Simulation summary

When Al$_{2}$PAs (P3m1, #156) is calculated with DFT-PBEsol, the mean electron effective mass is 0.32 electron masses.
We ran DFT-r2SCAN on Cu$_{3}$In$_{4}$ (I4/mmm, #139) (+3% biaxial strain in (100), no Poisson relaxation) and found that its mean distance to the nearest neighbour is 2.762 Å, its shortest distance from In to its first shell of neighbours is 2.797 Å and its longest distance from In to its first shell of neighbours is 3.854 Å.
We ran PBE+D3(BJ) on trigonal tellurium (biaxially strained by -1% in the (0001) plane) and found that its lowest optical phonon at the zone centre (negative if imaginary) is 79.58 cm⁻¹.
When WMoRhCo (Pmmm, #47) (external pressure of 7.5 GPa) is calculated with PET-OMat-S (machine-learned potential), the volume is 14 Å³ per atom.
When periclase (magnesia) (biaxially strained by +1.5% in the (111) plane) is calculated with DFT-PBE (remark: without LO-TO splitting), the highest zone-center phonon frequency is 343 cm⁻¹. Experiment gives unstrained MgO (rocksalt, Fm-3m) a highest zone-centre phonon of 401 cm⁻¹ (powder, IR absorption).
We ran PET-OMAD-S (machine-learned potential) on Pt$_{4}$Zn$_{3}$Si$_{3}$ (P2/m, #10) and found that its formation energy is -0.6 eV per atom.
When Ni$_{8}$Ge$_{5}$Si$_{3}$ (Pm, #6) is calculated with SevenNet-0 (machine-learned potential) (remark: without LO-TO splitting), the highest zone-center phonon frequency is 334 cm⁻¹.
When GeSiC$_{2}$ (P-4m2, #115) (-2.25% biaxial strain in (001), no Poisson relaxation) is calculated with GLLB-SC, the calculated smallest direct gap is 2.921 eV.
We ran EAM (force field) on L12 Pt$_{3}$Pb (Pm-3m, #221) and found that its lowest optical phonon at the zone centre (negative if imaginary) is 32.73 cm⁻¹.
We ran DFT-PBEsol on Sr$_{4}$Bi$_{3}$ (I-43d, #220) (remark: doubtful) and found that its density of states within about 0.4 eV of the Fermi level is 0.543 states/eV per atom.
We ran DFT-PBE on SnGeO4 (Pnc2) and found that its calculated smallest direct gap is 1.309 eV.
When WMoSi$_{2}$C$_{4}$ (P3m1, #156) (P3m1 chemical order, 10% hetero-pairs) is calculated with AM05 (remark: doubtful: it includes the strain energy of another functional's geometry), the energy relative to the P3m1 order with 20% unlike pairs is 16.02 meV/atom.